Computed values

| crystal | symmetry | system | theory | remark | cell volume per atom [Å³ per atom] | measured |
|---|---|---|---|---|---|---|
| Cd2ZnS2Te | I-4m2 | - | HSE06 | - | 26.4 | - |
| CuNiP | F$\bar{4}$3m, No. 216 | - | WC | - | 12.4 | - |
| B2 RuAl | Pm-3m | +1% biaxial strain in the (110) plane | vdW-DF-cx | - | 13.6 | unstrained RuAl (Pm-3m): volume 13.39 Å³/atom (diffraction) |
| GeSiO4 | Cmmm | -2% biaxial strain in the (001) plane | GAM | - | 8.6 | - |
| Pt3TeS2Se3 | Cm | -3% uniaxial strain along [010] | rVV10 | - | 21.8 | - |
| Mg$_{2}$ScNbO$_{6}$ | C2/m, No. 12 | - | MACE-MPA-0 (machine-learned potential) | - | 11.6 | - |
| CuF$_{3}$ | C2/m, No. 12 | -0.8% (001) biaxial strain | r2SCAN+rVV10 | - | 11.7 | - |
| Zn$_{3}$S$_{2}$Se | Cmc2$_{1}$, No. 36 | - | r2SCAN | - | 20.6 | - |
| CoIr$_{3}$Pt$_{8}$ | C2/m, No. 12 | - | HISS | doubtful | 14.8 | - |
| CdTiO$_{3}$ | Cmc2$_{1}$, No. 36 | - | vdW-DF2 | - | 12.6 | CdTiO3 (Pna21): volume 11.03 Å³/atom (diffraction) |
| RhCu$_{2}$ | Fd$\bar{3}$m, No. 227 | - | HSE06 | - | 12.6 | - |
| AlIn$_{5}$N$_{6}$ | R3, No. 146 | - | LDA | - | 14.1 | - |